First-principles data

Y4SiSe3 (space group I4/mmm) was studied in DFT (r2SCAN), where its computed band gap equals 0.00 eV.

The (100) surface plane of ordered In0.75Ga0.25P (space group I-42m, No. 121) (8.7 Å thick film) was studied in DFT (r2SCAN), where its computed band gap equals 1.24 eV. As measured, In0.75Ga0.25P (P63mc) has a band gap of 1.6 eV (nanostructure, 10 K, photoluminescence assigned to band-to-band emission).

Within WC, Sc7Hf2 (space group P-31m) (remark: doubtful: it includes the strain energy of another functional's geometry) is found to have a formation energy per atom of 0.07 eV per atom.

Al_Si (site 2 of 3) in Ru7Ge2Si5 (space group P4/mmm, No. 123) (x_Al = 20%) was studied in DFT-PBEsol, where its density of states within about 0.4 eV of the Fermi energy equals 0.225 states/eV per atom.

Bi_Si in Co2HfSi2 (space group I4/mmm, No. 139) (on 1 of 10 sublattice sites) was studied in hybrid DFT (HSE06), where its density of states within about 0.4 eV of the Fermi energy equals 0.305 states/eV per atom.

Within hybrid DFT (HSE06), ordered LiIn2BiSe1.5S0.5 (space group C2, No. 5) is found to have a computed band gap of 0.00 eV.

Within HSEsol, the (100) surface plane of Pb2SnS3 (space group Pmmn, No. 59) (12.4 Å thick film) is found to have a computed direct gap Eg,dir of 1.225 eV.

Ba5Au2O8 (space group I4/mmm, No. 139) was studied in DFT (r2SCAN), where its formation energy per atom equals -2.16 eV per atom.

The (001) surface of Ca2WO5 (space group C2) (5.4 Å film) was studied in BLYP, where its computed band gap equals 3.19 eV.

Within r2SCAN+D3(BJ), the (11-20) surface plane of Li3CuCl4 (space group R3m, No. 160) (5.7 Å thick film) is found to have a surface energy of 0.33 J/m².

Cu2SiTe3 (space group Imm2, No. 44) was studied in DFT (r2SCAN), where its density of states within about 0.2 eV of the Fermi energy equals 0.114 states/eV per atom.

Within hybrid DFT (HSE06), Hf substituting for Y in YSc2Pd4In (space group R-3m) (1 in 4) is found to have an energy of substitution of 0.16 eV.

Within DFT (r2SCAN), ordered Si0.5Ge0.125Sn0.375 (space group Pmm2, No. 25) is found to have a cell length a of 4.169 angstrom, a lattice parameter b of 8.253 angstrom and a unit cell dimension c of 5.929 angstrom.

Within DFT-PBEsol, the (100) surface of Ti3Ga (space group Pmmn) (9.2 Å film) is found to have a surface energy of 2.06 J/m².

The (11-20) surface plane of BaAuO2 (space group P63/mmc, No. 194) (4.2 Å thick film) was studied in DFT-PBEsol (remark: doubtful: a missing or small moment may come from starting with too little spin, or none), where its density of states within about 0.2 eV of the Fermi energy equals 1.645 states/eV per atom.

V_Cu^× (6-fold site) in YCu7O12 (space group Im-3, No. 204) (periodic cell with 40 atoms) was studied in DFT (LDA), where its density of states within about 0.4 eV of the Fermi energy equals 0.476 states/eV per atom.